First-principles data

## BaMg2P2 (space group P-3m1), +2.25% biaxial strain in the (0001) plane
HSE06@PBE results
calculated lowest direct band-gap energy E_dir: 2.617 eV

## Rb2TeCl3I3 (space group R3m), on the lattice of Cs2TeCl3I3
PBE0@PBE results
calculated lowest direct band-gap energy E_dir: 3.497 eV

## ordered SrHf0.5Zr0.5O3 (space group Amm2)
SCAN results
calculated lowest direct band-gap energy E_dir: 4.390 eV

## CdI2-type MgI2 (space group P-3m1), +2% biaxial strain in the (0001) plane
GW (G0W0 from PBE) results
calculated lowest direct band-gap energy E_dir: 5.156 eV

## aluminum thiophosphate (space group P-42c), +1.6% biaxial strain in the (001) plane
PBE+D3(BJ) results
calculated lowest direct band-gap energy E_dir: 2.787 eV

## ordered Sn0.5Si0.5O2 (space group P2)
HSE06@PBE results
calculated lowest direct band-gap energy E_dir: 4.567 eV

## HfSiO4 (space group P-6m2), -3% biaxial strain in the (0001) plane
HSE06@PBE results
calculated lowest direct band-gap energy E_dir: 6.173 eV

## YLuV2O8 (space group I-4m2), +3% biaxial strain in the (001) plane
LDA+SOC results
calculated lowest direct band-gap energy E_dir: 2.831 eV

## wurtzite gallium nitride (space group P6_3mc)
GW (G0W0 from PBE) results
calculated lowest direct band-gap energy E_dir: 2.820 eV
expt.: band gap 3.4 eV (wurtzite, at Γ)

## monoclinic indium germanate, +1.8% shear strain between [100] and [010]
PBEsol results
calculated lowest direct band-gap energy E_dir: 1.984 eV
expt.: unstrained In2Ge2O7 (C2/m): band gap 4.43 eV

## Zn6S2SeTe3 (space group Cm)
PBE0@PBE results
calculated lowest direct band-gap energy E_dir: 2.782 eV

## ordered Ta0.75Nb0.25N (space group C2), +3.38% shear strain between [010] and [100]
PBEsol results
calculated lowest direct band-gap energy E_dir: 0.705 eV

## Si2CN4 (space group Aea2), +1% biaxial strain in the (001) plane
PBEsol results
calculated lowest direct band-gap energy E_dir: 4.213 eV

## Cd2ZnCl6, 2D sheet
PBE+D3 results
calculated lowest direct band-gap energy E_dir: 4.015 eV

## CdSn5O6 (space group Cm), -0.75% uniaxial strain along [100]
HSE06+D3(BJ) results
calculated lowest direct band-gap energy E_dir: 1.914 eV

## CsRbScTlCl6 (space group F-43m)
PBE0 results
calculated lowest direct band-gap energy E_dir: 5.204 eV

## RbCaInP2 (space group P-4m2), -1.2% biaxial strain in the (001) plane
GW (G0W0 from PBE) results
calculated lowest direct band-gap energy E_dir: 1.801 eV

## Rb3TaO8 (space group I-42m), +1.2% uniaxial strain along [100]
AM05 results
calculated lowest direct band-gap energy E_dir: 3.571 eV

## NaSrIn3P4 (space group P-43m), +1% biaxial strain in the (001) plane
HSE06 results
calculated lowest direct band-gap energy E_dir: 0.887 eV

## zinc-blende ZnSe (space group F-43m), +1% biaxial strain in the (111) plane
GW (G0W0 from PBE) results
calculated lowest direct band-gap energy E_dir: 1.970 eV
expt.: unstrained ZnSe (F-43m): band gap 2.7 eV (bulk)

## yttrium tantalate (space group I-4m2)
PBE0 results
calculated lowest direct band-gap energy E_dir: 5.257 eV
expt.: YTaO4 (C2/c): band gap 5.0 eV (transmittance)

## magnesium plumbide (space group Fm-3m), at 3 GPa
HSE06+D3(BJ) results
calculated lowest direct band-gap energy E_dir: 1.068 eV

## GaAl2BAs4 (space group Cm), +2.4% uniaxial strain along [100], other dimensions held
HSE06@PBE results
calculated lowest direct band-gap energy E_dir: 0.909 eV

## ordered Ga0.5Sc0.5N (space group P-4m2), on the lattice of GaAlN2
mBJ results
calculated lowest direct band-gap energy E_dir: 4.650 eV

## SrPbPBr, 2D sheet, on the lattice of SrPbPI
PBE0@PBE results
calculated lowest direct band-gap energy E_dir: 2.463 eV

## PbCaTi2O6 (space group P4/mmm)
HSE06 results
calculated lowest direct band-gap energy E_dir: 2.779 eV

## 4H-Ge (space group P63/mmc)
rSCAN results
calculated lowest direct band-gap energy E_dir: 0.235 eV

## ordered BaZr0.5Ti0.5O3 (space group P4/mmm), -1.6% uniaxial strain along [110]
r2SCAN results
calculated lowest direct band-gap energy E_dir: 2.373 eV

## HfSnGe2O8 (space group I-4), +1.6% uniaxial strain along [001]
PW91 results
calculated lowest direct band-gap energy E_dir: 2.419 eV

## cuprous oxide (space group R-3m)
HSE06 results
calculated lowest direct band-gap energy E_dir: 2.655 eV
expt.: Cu2O (Pn-3m): band gap 2.1 eV (direct)

## ZrPCl (space group P3m1), +0.8% biaxial strain in the (0001) plane
GW (G0W0 from PBE) results
calculated lowest direct band-gap energy E_dir: 2.612 eV

## ordered Zr0.5Ti0.5O2 (space group Pc)
GLLB-SC results
calculated lowest direct band-gap energy E_dir: 5.281 eV
expt.: Zr0.5Ti0.5O2 (alloy, Pbcn): band gap 3.65 eV (diffuse reflectance at room temperature)